Computed values

C54 TiSi2 (Fddd) by GGA-PBEsol => volume per atom 13.8 Å3/atom [expt.: volume 14.14 Å³/atom (diffraction)]
ZrNbSb (I4/mmm) by HSE => compression modulus 142 GPa
orthorhombic Al$_{3}$NPAs (Imm2), under an applied pressure of 10 GPa by PET-MAD-S 1.6 (machine-learned potential) => volume per atom 15.8 Å3/atom
rhombohedral SrPdCu$_{2}$ (R$\bar{3}$m) by MACE-MPA-0 (machine-learned potential) => volume per atom 21.3 Å3/atom
rhombohedral AlBP$_{2}$ (R3m) by DFT-LDA => theoretical direct gap E$_{g}$,dir 1.551 eV
monoclinic HgBr$_{3}$ (C2) by GGA-PBEsol => formation enthalpy -0.49 eV per atom
Co3N (P6322), -0.75% biaxial strain in the (11-20) plane by HISS (remark: doubtful: the cell isn't fully relaxed) => magnetization M 1.72 μB/atom
hexagonal InGaAlP$_{3}$ (P6$_{3}$mc) by r2SCAN+rVV10 => volume per atom 21.9 Å3/atom